Simulation summary

Al1 B1 In2 Sb4 in Cm; PET-OMAD-S (machine-learned potential); modulus of rigidity (Hill average) 23.51 GPa; Hill-averaged Young's modulus 61.21 GPa; polycrystalline Poisson's ratio ν (Hill average) 0.302; Vickers hardness (empirical model) 3.550 GPa; polycrystalline P-wave velocity 3.874 km s⁻¹; speed of sound (shear waves, polycrystal) 2.064 km s⁻¹
Co1 Ni1 Si1 Sn1 in P4mm, under biaxial strain of -1.5% in the (001) plane, other dimensions fixed; DFT-LDA; ⟨d_NN⟩ 2.313 Å; minimum distance from Sn to its nearest neighbors 2.489 Å; longest Sn bond length in the first coordination shell 3.158 Å
Ba2 Cl1 F3 in R3m, in the unit cell of Sr2F3Cl; DFT (PBEsol); frequency of the lowest Γ-point optical mode (negative values denote imaginary frequencies) 48.85 cm^-1; one-third of the trace of the high-frequency dielectric tensor 2.787; n_avg (long-wavelength limit, mean over directions) 1.669; signed birefringence (n_ε − n_ω) 0.009
orthorhombic Cu3AsS4, biaxially strained by +0.5% in the (001) plane; DFT (PBE); mean atomic volume 18.8 Å3/atom [expt.: unstrained Cu3AsS4 (Pmn21): volume = 18.46 Å³/atom (diffraction)]
η2-AlCu in C2/m, -2.4% biaxial strain in the (001) plane; DFT-LDA; longest Al bond length in the first coordination shell 3.099 Å; strain perpendicular to the (001) plane 2.424 %
Ca2 P1 in R-3m; PBE+D3(BJ); ρ 1.878 g/cm3; ⟨d_NN⟩ 2.810 Å; a-axis length 4.162 Å; c 19.64 Å; average of the 6 shortest interatomic distances from the P site 2.810 Å
Hf3 N4 Zr1 in Pm-3m; SevenNet-l3i5 (machine-learned potential); formation energy from the elements -1.77 eV per atom
ceria (cerium(IV) oxide) in Fm-3m, under biaxial strain of +1.5% in the (111) plane, other dimensions fixed; PBE+D3; ΔE vs. the undeformed cell 6.957 meV/atom; average in-plane normal stress (+ tensile, − compressive) 5.261 GPa
η-Cu2In in P63/mmc; DFT (PBEsol); density of states within about 0.2 eV of the Fermi energy 0.196 states/eV per atom
WC-type niobium mononitride in P-6m2; DFT (PBEsol) (remark: doubtful: it includes the strain energy of another functional's geometry); total energy with respect to the P63/mmc structure -185.6 meV/atom
Ni2 Pr1 Si3 in P6/mmm; DFT (PBEsol); formation energy from the elements -0.71 eV per atom
Ca1 O2 S1 Sn1 in P4/mmm; DFT (PBE) (remark: doubtful); density of states within about 0.2 eV of the Fermi energy 0.057 states/eV per atom
boron nitride (BN) in Fmm2, biaxially strained by -1.5% in the (010) plane; rev-vdW-DF2; longest N bond length in the first coordination shell 1.428 Å; strain perpendicular to the (010) plane -0.146 %
Br3 Cu1 P1 Rb4 in P-6m2, P = 1 GPa; RPBE; mean atomic volume 40.5 Å3/atom
BFO (BiFeO3) in P4mm; DFT (PBEsol) (remark: not the ground state); density of states within about 0.2 eV of the Fermi energy 0.298 states/eV per atom; spin polarization around the Fermi energy -29.22 %; largest on-site spin moment 3.765 μB [expt.: BiFeO3 (R3c): ordered moment = 3.8 μB (for Fe, approximate)]
Al2 Ca1 O6 Zr1 in I-42m; MACE-MPA-0+D3(BJ) (machine-learned potential); formation energy from the elements -3.28 eV per atom
Cd8 Se7 Te1 in C2/m; r2SCAN meta-GGA; theoretical E_gap 0.00 eV
zinc-blende cadmium(II) selenide in F-43m; PW91; mean atomic volume 29.2 Å3/atom [expt.: CdSe (P63mc): volume = 28.05 Å³/atom (diffraction)]
Ge1 S1 Se1 in P3m1; PBE+D3(BJ); bulk modulus K 39 GPa
NaMg4LaAs4 in P2/m; DFT-LDA; electron effective mass 0.36 m0
silver orthovanadate (Ag3VO4) in P-1, under biaxial strain of +3% in the (001) plane, other dimensions fixed; DFT (PBEsol) (remark: doubtful: it relaxed to a cell whose proportions differ from the given one's by over 8%); electron effective mass 1.49 m0
iridium monosilicide (IrSi) in Pmmn, P = 8 GPa; DFT (PBE); mean atomic volume 13.4 Å3/atom [expt.: IrSi (Pnma) at ambient pressure: volume = 13.99 Å³/atom (diffraction)]
Cs4SnPI3 in P-6m2, +1% uniaxial strain along [0001]; PBE+D3; σ (uniaxial, tension positive) 0.434 GPa
Ga1 In10 Sn1 in C2; MACE-MPA-0 (machine-learned potential); modulus of rigidity (Hill average) 2.29 GPa; Hill-averaged Young's modulus 6.73 GPa; polycrystalline Poisson's ratio ν (Hill average) 0.467; polycrystalline P-wave velocity 2.306 km s⁻¹; speed of sound (shear waves, polycrystal) 0.576 km s⁻¹; Θ_D (elastic) 65.46 K